compound & space group & case & method & remark & result & experiment \\
\hline
Sc$_3$AsSe$_2$ & Immm & - & r2SCAN+rVV10 & - & elongation of the equilibrium shape 1.01; flatness of the equilibrium shape 1.016; mean surface energy of the equilibrium shape 0.78 J/m²; formation energy of a 5 nm particle -1.666 eV per atom; sphericity of the equilibrium shape 0.82 & - \\
TaPt3 & Pmmn & (100) surface & r2SCAN+rVV10 & - & work function 5.17 eV & - \\
brownmillerite Ca$_2$Co$_2$O$_5$ & Pbcm & - & r2SCAN+U & - & density 4.32 g/cm³; energy above competing phases 70 meV/atom; states at Fermi level 0.09 per eV per atom & - \\
ordered Cd$_{0.125}$Zn$_{0.875}$PSeS$_2$ & C2 & - & HSE06 & - & computed band gap 2.75 eV & - \\
CaNi$_7$O$_{12}$ & Im$\bar{3}$ & (321) face & r²SCAN & - & surface energy 1.50 J/m2 & - \\
Pb$_{15}$OsTe$_{24}$ & P1 & - & r2SCAN+rVV10 & - & magnetic moment 0.05 μB/atom & - \\
Ag$_2$GeS$_3$ & Cmc2$_1$ & - & HSE06 & - & computed least direct gap 1.82 eV; computed band gap with spin-orbit coupling 1.62 eV & smallest direct gap 2.13 eV (powder, UV-vis diffuse reflectance), band gap 2.04 eV (powder, UV-vis diffuse reflectance) \\
LiNiAsO$_4$ & Imma & (001) face & r²SCAN & - & surface energy 1.04 J/m2 & - \\
RbAl$_2$Ge$_2$ & P$\bar{3}$m1 & - & r²SCAN & - & bulk modulus 39 GPa & - \\
β-As$_2$Te$_3$ & - & - & HSE06+D3 & - & magnetic moment 0.00 μB/atom & - \\
KCd(CO$_3$)F & P$\bar{6}$c2 & - & HSE06 & - & computed least direct gap 4.94 eV; computed band gap with spin-orbit coupling 4.94 eV & KCd(CO3)F (P-6m2): optical gap 5.11 eV (powder, diffuse reflectance), optical gap 5.46 eV (powder, UV-vis diffuse reflectance) \\
SrSiTeO$_6$ & P312 & (10$\bar{1}$1) face & r²SCAN & may be polar & surface energy 1.09 J/m2 & - \\